Calculated properties

We ran HSE06 on TeBr2 (space group P4_2/mnm, no. 136) (P = 1 GPa) and found that its calculated energy gap is 1.39 eV.

When ordered MnTe0.75Se0.25 (space group Pm-3m, no. 221) is calculated with LDA (remark: not the ground state), the D(E) averaged from about 0.2 eV below to about 0.2 eV above E_F is 0.842 states/eV per atom, the spin polarization near E_F is -49.96 % and the maximum spin magnetic moment on a single atom is 4.193 μ_B.

When InFeO3 (space group P63/mmc) is calculated with PBEsol, the D(E) averaged from about 0.2 eV below to about 0.2 eV above E_F is 0.732 states/eV per atom, the spin polarization near E_F is -79.08 % and the maximum spin magnetic moment on a single atom is 2.446 μ_B.

We ran PBE on InGaAl2O6 (space group R3) (-3% uniaxial strain along [11-20]) and found that its harmonic average of the effective mass of holes over crystal directions is 2.598 m0, its strain energy is 8.429 meV atom⁻¹ and its uniaxial stress (+ tensile, − compressive) is -8.694 GPa.

When AuAgCd2 (space group Pmm2, no. 25) is calculated with MACE-MPA-0 (machine-learned potential), the bulk modulus B_0 is 72 GPa.

When high quartz (SiO2) is calculated with PBE+D3(BJ) (remark: without LO-TO splitting), the maximum zone-center phonon frequency (no LO-TO splitting) is 1156 cm-1. In experiments on SiO2 (P42/mnm), the highest zone-centre phonon is 966.2 cm⁻¹ (Raman).

When an isolated sheet of CoTe2 (-1% in-plane biaxial strain) is calculated with AM05, the electron work function is 4.67 eV.

We ran PBEsol on ordered Ge0.5Si0.5O2 (space group P2_1, no. 4) and found that its calculated energy gap is 3.99 eV.

We ran SevenNet-0 (machine-learned potential) on ordered Sn0.5Ge1.5SiN4 (space group Pm, no. 6) (remark: without LO-TO splitting) and found that its maximum zone-center phonon frequency (no LO-TO splitting) is 955 cm-1.

When Pb6S5Se (space group C2/m, no. 12) ((001) biaxial strain, ε = -1.5%) is calculated with r2SCAN, the distance from Pb to its farthest first-shell neighbor is 3.041 Å and the strain component in the direction normal to (001) is 1.322 %.

When WN (space group P63/mmc) is calculated with PBE, the D(E) averaged from about 0.2 eV below to about 0.2 eV above E_F is 0.670 states/eV per atom and the average v_F is 4.304 10⁵ m/s.

When ordered LiTa0.5Nb0.5O3 (space group Fm-3m, no. 225) is calculated with SevenNet-l3i5 (machine-learned potential), the atomic volume is 12.5 Å³/atom.

We ran PET-OMAD-S+D3(BJ) (machine-learned potential) on SbSeI (space group Pnma, no. 62) ((100) biaxial strain, ε = -1.2%) and found that its atomic volume is 27.7 Å³/atom. Experiment gives unstrained SbSeI (Pnma) a volume of 31.15 Å³/atom (diffraction).

When SnSi2CGe2 (space group I-4m2, no. 119) ((001) biaxial strain, ε = -0.8%) is calculated with rev-vdW-DF2 (remark: doubtful), the D(E) averaged from about 0.2 eV below to about 0.2 eV above E_F is 0.314 states/eV per atom.

We ran HSE06 on zinc-blende BAs (under +3.38% shear between [110] and [001]) and found that its calculated energy gap is 1.71 eV. When unstrained BAs (zincblende, F-43m) is measured, the band gap is 1.82 eV.

We ran PBEsol on Sr2HfMnO6 (space group P4/mmm) (+4.5% uniaxial strain along [100]) (remark: not the ground state) and found that its maximum spin magnetic moment on a single atom is 2.734 μ_B, its strain energy is 20.52 meV atom⁻¹ and its uniaxial stress (+ tensile, − compressive) is 11.14 GPa.

When GeSi2O6 (space group C222, no. 21) (uniaxial strain ε = +3% along [001]) is calculated with PBEsol, the strain energy is 2.847 meV atom⁻¹ and the uniaxial stress (+ tensile, − compressive) is 2.203 GPa.

We ran mBJ on Al2GeSiO7 (space group Cm, no. 8) and found that its average electron effective mass is 0.54 m0.

We ran PBE+D3(BJ) on BiSb5Se6 (space group P3m1, no. 156) (lattice fixed to that of BiSb5Te6) and found that its mean nearest-neighbour distance is 2.915 Å and its mean first-shell distance ⟨R⟩ for the Se site is 3.056 Å.

We ran PET-OMAD-S (machine-learned potential) on TiWRu2 (space group P4/mmm, no. 123) ((001) biaxial strain, ε = +1.5%) and found that its atomic volume is 14.4 Å³/atom.

We ran rSCAN on HfSn2S6 (space group C2/m, no. 12) (P = 6 GPa) and found that its calculated energy gap is 0.32 eV.

We ran rVV10 on AlB3N4 (space group C2/m, no. 12) ((001) biaxial strain, ε = -1%) and found that its lattice constant a is 9.044 Å, its b-axis lattice constant is 5.217 Å, its mean nearest-neighbour distance is 1.497 Å, its shortest N–neighbor distance in the first coordination shell is 1.439 Å and its distance from N to its farthest first-shell neighbor is 1.541 Å.

When Sc4CN3 (space group Pm-3m) is calculated with PBEsol, the lowest optical-branch frequency at the BZ center (negative for an imaginary mode) is 255.8 cm-1.

We ran PBEsol on TiNbCo6 (space group P4/mmm) (-1% uniaxial strain along [001]) and found that its average Poisson strain is 0.355 %.